WMo$_3$N$_4$ (tungsten molybdenum nitride) in P$\bar{3}$m1, no. 164, under biaxial strain of +2% in the (0001) plane, other dimensions fixed; PBE; average nearest-neighbour interatomic distance: 2.194 angstrom; min. N–1NN distance: 2.172 angstrom; largest N–ligand distance in the first coordination shell: 2.238 angstrom
GaAl3As4 in Amm2, +1.5% uniaxial strain along [100]; GFN1-xTB (tight binding); strain energy per atom: 1.159 meV per atom; stress along the uniaxial loading direction (positive for tension): 1.089 GPa
MgCdZn$_2$S$_4$ (magnesium cadmium zinc sulfide) in P3m1, no. 156, ε_[0001] = +1.5%, uniaxial; PBEsol; strain energy per atom: 1.400 meV per atom; stress along the uniaxial loading direction (positive for tension): 1.415 GPa
Al3Sb2As in P3m1; PBEsol; calculated E$_g$: 0.4 eV
SnSi$_3$Ge$_4$ in I$\bar{4}$2m, no. 121, under +3.6% shear between [001] and [110]; r2SCAN; minimum optical phonon frequency ω$_{min}$ at the Γ point (imaginary modes negative): 87.29 cm^-1
Na$_3$OI in Pm$\bar{3}$m, no. 221, under biaxial strain of +2.4% in the (001) plane, other dimensions fixed; PBE; static ε$_r$: 9
10H-zinc sulphide, +3% equibiaxial strain in (10$\bar{1}$0); SevenNet-0 (machine-learned potential); strain energy per atom: 13.64 meV per atom; half-trace of the in-plane stress tensor (compression negative): 3.510 GPa
intermetallic MgAgCdSn in F$\bar{4}$3m, no. 216; PET-OMAD-S (machine-learned potential); C11: 44.10 GPa; C12: 69.18 GPa; C44: 3.86 GPa
Fe$_2$SeTe in P4/nmm, no. 129, ε_[110] = +1%, uniaxial; PBE+D3(BJ); net magnetization: 0.9 μB per atom
AlGaO$_3$ (aluminum gallium oxide) in R3c, no. 161, +2.4% equibiaxial strain in (0001); WC; hole eff. mass (directional harmonic avg.): 2.124 m_e
BaSrNbPbO$_6$ in Pmmm, no. 47; r2SCAN; volume per atom: 15 Å^3/atom
CSi$_2$ in C2/m, no. 12; LDA; density of states at the Fermi energy: 0.194 states/eV per atom
Ga3AlP2Sb2 in Amm2; PBE; K$_0$: 59 GPa
TiSiO$_4$ (titanium orthosilicate) in P2, no. 3, +1.2% equibiaxial strain in (001); PBE (remark: doubtful); hole eff. mass (directional harmonic avg.): 2.078 m_e
Ga4Se3S in P3m1; r²SCAN+rVV10; m$_e$*: 0.23 m_e
zinc blende mercury selenide, +1.2% equibiaxial strain in (111); PBE; volume per atom: 31 Å^3/atom; vs lab value: unstrained HgSe (F-43m): volume = 28.07 Å³/atom (diffraction)
In$_2$GeSiO$_7$ in Cm, no. 8, -3% equibiaxial strain in (001); PBEsol (remark: doubtful); strain energy per atom: 12.98 meV per atom
MgCaO$_2$ (magnesium calcium oxide) in R$\bar{3}$m, no. 166, +2% equibiaxial strain in (11$\bar{2}$0); GLLB-SC; hole eff. mass (directional harmonic avg.): 1.207 m_e
V$_6$SnSb (vanadium tin antimonide) in Pm$\bar{3}$, no. 200; PET-OMat-S (machine-learned potential); volume per atom: 15 Å^3/atom
In2Ga2AlP5 in R3m, at 0.5 GPa; PBE; hole eff. mass (directional harmonic avg.): 0.204 m_e
intermetallic RuGa$_3$ in P4$_2$/mnm, no. 136; vdW-DF-cx; volume per atom: 18 Å^3/atom; vs lab value: volume = 17.56 Å³/atom (diffraction)
Ta$_2$O$_5$ (tantala) in Cmmm, no. 65, [001] axis strained by -2.4%, remaining dimensions unchanged; PBE; minimum optical phonon frequency ω$_{min}$ at the Γ point (imaginary modes negative): -138.0 cm^-1; orientationally averaged electronic relative permittivity ε$_r$,∞: 5.316; vs lab value: unstrained Ta2O5 (phase not stated): electronic permittivity = 4.84 (from refractive index squared)
Ge$_3$SiO$_8$ in Cmmm, no. 65, +2% equibiaxial strain in (001); HSE06@PBE; calculated E$_g$^dir: 3.936 eV
intermetallic Ag$_2$AuSn in P3m1, no. 156, under biaxial strain of +1.5% in the (0001) plane, other dimensions fixed; PBEsol; average nearest-neighbour interatomic distance: 2.893 angstrom; min. Ag–1NN distance: 2.845 angstrom; largest Ag–ligand distance in the first coordination shell: 3.115 angstrom
InGa$_2$P$_3$ (indium gallium phosphide) in P3m1, no. 156; PBEsol; minimum optical phonon frequency ω$_{min}$ at the Γ point (imaginary modes negative): 54.15 cm^-1
MoPtSe4 in P-6m2, at 1.5 GPa; LDA (VWN); D(E) averaged from about 0.2 eV below to about 0.2 eV above E$_F$: 0.542 states/eV per atom
LiNbO2S in Cc, +1.5% biaxial strain in the (001) plane; PBEsol; strain energy per atom: 2.409 meV per atom; half-trace of the in-plane stress tensor (compression negative): 2.121 GPa
intermetallic MnFeCo$_6$ in P4/mmm, no. 123; PBE (remark: doubtful); lattice constant c: 7.059 angstrom
La$_2$VAlO$_6$ (lanthanum vanadium aluminum oxide) in P4/mmm, no. 123; RPBE; net magnetization: 0.2 μB per atom
WB4 in Immm, +1.5% biaxial strain in the (001) plane, other dimensions held; PBEsol (remark: without LO-TO splitting); top zone-centre optical mode: 852 cm^-1
B2CuI8 in No. 164; r²SCAN+D3(BJ); calculated E$_g$: 0.0 eV
Mn$_2$PCl in R3m, no. 160; PBEsol; max. atomic spin moment m$_s$: 3.655 Bohr magnetons